HSE06 run on Ag8InAl7O16 in P-3m1 finished: calculated band gap = 2.65 eV
r2SCAN+rVV10 run on Nd3AgSiS7 in P63 finished: incompressibility = 75 GPa
r2SCAN+rVV10 run on CaAsS3 in P21/c finished: calculated band gap = 2.46 eV
r2SCAN+rVV10 run on TaRhSi (112) surface in Pnma finished: work function φ = 4.74 eV
r2SCAN run on Cu2As2O7 (010) surface in C2/c finished: γ_surf = 0.63 J m-2
r2SCAN run on CuMo17N36 (10-14) surface in R3m finished: γ_surf = 2.06 J m-2
r2SCAN run on CaPtP in Pmc21 finished: magnetization M = 0.00 μ_B/atom
HSE06 run on Na2W2O7 in Cmc21 finished: calculated min. direct gap = 3.84 eV
r2SCAN+rVV10 run on BaAg2SnS4 in I-42m finished: V/N = 24.6 A^3/atom [expt.: BaAg2SnS4 (I222): volume 24.78 Å³/atom (diffraction)]
r2SCAN run on TbOBr in P4/nmm finished: ΔHf = -3.27 eV atom⁻¹
r2SCAN run on BaPt3In2 in P6/mmm finished: magnetization M = 0.00 μ_B/atom
DD-RSH-CAM with spin-orbit coupling run on GeSi2Se6 in C2/c finished: calculated band gap = 2.43 eV